First-principles data

Within vdW-DF-cx, BaCo2Sn2 (I4/mmm) is found to have a net magnetic moment of 0.2 μB/atom.

Within DFT-PBEsol, GdPd2In (Fm-3m) (+2% biaxial (001) strain at constant perpendicular cell length) is found to have a net magnetic moment of 1.8 μB/atom.

Measurements on Fe2CoGe (F-43m) find a saturation moment per atom of 1.35 μB (polycrystal, 5 K, SQUID magnetometry at 5 T). Fe2CoGe (P4/mmm) was studied in HISS, where its net magnetic moment equals 2.0 μB/atom.

vanadium ditelluride (P-3m1) was studied in DFT-HSE06, where its net magnetic moment equals 0.5 μB/atom.

Mn2Ge (P63/mmc) was studied in PBEsol+SOC, where its net magnetic moment equals 1.4 μB/atom.

CrAu4 (C2/m) (+4.5% equibiaxial strain in (001)) was studied in PBEsol+SOC, where its net magnetic moment equals 0.0 μB/atom.

Within DFT-HSE06, Co2Pt8ZnCd (I4/mmm) (at 15 GPa) is found to have a net magnetic moment of 0.5 μB/atom.

Within DFT-HSE06, Mn2As (P4/nmm) is found to have a net magnetic moment of 2.9 μB/atom.

When unstrained Co2MnGa (L21 full Heusler (Cu2MnAl type), Fm-3m) is measured, the saturation moment per atom is 1.012 μB (magnetometry). Within DFT-HSE06, Heusler Co2MnGa (Fm-3m) (+2% biaxial strain in the (111) plane) is found to have a net magnetic moment of 1.9 μB/atom.

V4GeTe8 (F-43m) was studied in DFT-PBEsol, where its net magnetic moment equals 0.3 μB/atom.

Within PBEsol+U, Ba2CrTaO6 (Fm-3m) (remark: not the ground state) is found to have a net magnetic moment of 0.3 μB/atom.

CeTaSbO (P4/nmm) was studied in DFT-r2SCAN (remark: doubtful: the cell isn't fully relaxed), where its net magnetic moment equals 0.2 μB/atom.

Within PBEsol+SOC, SmNi2P2 (Fmmm) is found to have a net magnetic moment of 0.0 μB/atom.

Within DFT-HSE06, Sc4HfTiIn6 (I4/mmm) (+0.75% equibiaxial strain in (001)) is found to have a net magnetic moment of 0.1 μB/atom.

MnVSe4 (P2/m) was studied in HISS, where its net magnetic moment equals 0.7 μB/atom.

PtNi2Co3 (P4/mmm) (constrained to the PtNi2Al3 lattice) was studied in r2SCAN+rVV10, where its net magnetic moment equals 1.3 μB/atom.

Within DFT (LDA), NbMn4Cd (F-43m) is found to have a net magnetic moment of 0.1 μB/atom.

Within PBE0-1/3, NiZrF6 (Fm-3m) (+1.5% biaxial strain in the (001) plane) is found to have a net magnetic moment of 0.2 μB/atom.

Experiment gives CrO2 (P42/mnm) a saturation moment per atom of 0.677 μB (extrapolated to 0 K). Within vdW-DF-C09, rutile CrO2 (P42/mnm) (remark: not the ground state) is found to have a net magnetic moment of 0.0 μB/atom.

Within PBEsol+SOC, Zr3Pt6Fe2Co (C2/m) is found to have a net magnetic moment of 0.4 μB/atom.

Within r2SCAN-L, Nb2CrMn (Fm-3m) (constrained to the Nb2CrRu lattice) is found to have a net magnetic moment of 0.2 μB/atom.

tetragonal rutile vanadium dioxide was studied in DFT (LDA), where its net magnetic moment equals 0.3 μB/atom.

In3TiAl2Sb6 (Pmm2) was studied in HISS, where its net magnetic moment equals 0.1 μB/atom.

Within r2SCAN+rVV10, V2Co3 (I4/mmm) (remark: doubtful) is found to have a net magnetic moment of 0.4 μB/atom.